Formula  Symmetry  System  Theory  Remark  Result  lab value
molybdenum iron boride (MoFe₂B₄)  Immm  (001) facet, 12.5 Å film  r²SCAN  -  density of states within about 0.2 eV of the Fermi energy 0.355 states/eV per atom; spin polarization near the Fermi level -40.46 %; largest on-site spin moment 1.982 Bohr magnetons  -
Ca3SnH2  Cmcm  (110) surface, 13.8 Å film  GGA-PBEsol  -  electron affinity 2.7 eV  -
scandium niobium silicide (ScNbSi₄)  F222  -  PET-OMat-S (machine-learned potential)  without LO-TO splitting  highest Γ-point phonon frequency 402 cm⁻¹  -
strontium titanium niobium oxide (Sr₂TiNbO₆)  I4/m  -  GGA-PBEsol  -  formation energy -3.1 eV atom⁻¹  -
HCdOCl  P6₃mc  (11-20) facet, 9.1 Å film  r2SCAN+rVV10  -  ionization potential 7.3 eV  -
Zn₃STe₂  Cm  (010) facet, 12.6 Å film  GGA-PBE  -  electron affinity 3.8 eV  -
barium platinum gold arsenide (Ba₂PtAuAs₂)  P-6m2  neutral vacancy on the gold sublattice, 24-atom cell, from the pure elements  GGA-PBEsol  -  E_form 1.3 eV  -
calcium zirconium cobalt silicide (CaZrCo₄Si₄)  C2/m  (010) facet, 3.8 Å film  MACE-MPA-0 (machine-learned potential)  -  surface energy 1.9 J/m^2  -
L21 AlCo₂Cr  -  manganese substituting for chromium, 1 in 8  GGA-PBEsol  -  unit cell dimension a 5.635 Å; mean dopant–neighbour distance over the 8 closest atoms 2.461 Å; volumetric strain based on volume per atom -0.069 %  -
α-quartz SiO₂  P3₂21  -  HSEsol  -  calculated Eg 7.5 eV  band gap 9.0 eV (quartz, approximate)
WTaS₂Se₂  P3m1  arsenic substituting for sulfur (next to 3 W), under -2.4% of biaxial strain in the (0001) plane, 25% As  PBE+D3(BJ)  -  unit cell dimension a 3.211 Å; c 12.49 Å; mean dopant–neighbour distance over the 3 closest atoms 2.609 Å; volumetric strain based on volume per atom 0.423 %  -
MoSSe  R3m  bromine substituting for sulfur, under -3% of biaxial strain in the (0001) plane (on the ordered crystal's own axes), 1 in 12  PBE+D3(BJ)  -  unit cell dimension a 3.120 Å; c 18.91 Å; mean dopant–neighbour distance over the 3 closest atoms 2.567 Å; volumetric strain based on volume per atom 0.996 %  -
WMo2  Fmmm  -  GGA-PBEsol  -  density of states within about 0.2 eV of the Fermi energy 0.540 states/eV per atom; mean Fermi speed 7.777 10⁵ m/s  -
SiCO₄  C222₁  boron substituting for silicon, 1 in 4  MACE-MPA-0 (machine-learned potential)  -  ΔE_sub 2.6 eV  -
normal spinel SnMg₂O₄  -  -  PBE+D3(BJ)  -  average volume per atom 11 Å³ per atom  -
SnGeO4  P21/c  -  r²SCAN  -  K0 252 GPa  -
rocksalt CdS  -  -  r2SCAN+D4  -  calculated Eg 0.7 eV  CdS (phase not stated): band gap 2.4 eV (bulk macrocrystals)
AsSbSTe₂  R3m  2D slab, 3 layers  PET-MAD-S 1.6+D3(BJ) (machine-learned potential)  -  cleavage energy Ecl 0.4 J/m^2  -
europium boride (EuB₆)  Pm-3m  strontium substituting for europium, 1 in 4  GGA-PBEsol  -  unit cell dimension a 4.140 Å; mean dopant–neighbour distance over the 24 closest atoms 3.044 Å; volumetric strain based on volume per atom 0.866 %  -
BN  -  neutral B vacancy in a sheet, 32-atom cell  DFT-LDA  -  electron affinity 6.1 eV  -
ZrOS  P213  -  GGA-PBEsol  -  formation energy -2.6 eV atom⁻¹  -
MoWS₂Se₂  P3m1  -  HSE06@PBE  -  calculated largest spacing between adjacent energy levels near the Fermi level 0.713 eV; calculated E_LUMO − E_HOMO 0.713 eV  MoWS2Se2 (alloy, P63/mmc): optical gap 1.74 eV (nanostructure, UV-Vis absorbance)
zirconium scandium vanadium telluride (Zr₅ScVTe₂)  Amm2  -  r²SCAN  -  volumetric mass density 6.847 g/cm3; avg. NN distance rNN 2.844 Å; unit cell dimension a 3.748 Å; cell length b 13.51 Å; c 7.733 Å; average distance from Zr to its 2 nearest neighbors 2.863 Å  -
GeSb₂Se₄  R3m  -  rev-vdW-DF2  -  unit cell dimension a 4.023 Å; c 39.03 Å; volumetric mass density 5.755 g/cm3; avg. NN distance rNN 2.792 Å; mean layer spacing 13.01 Å  -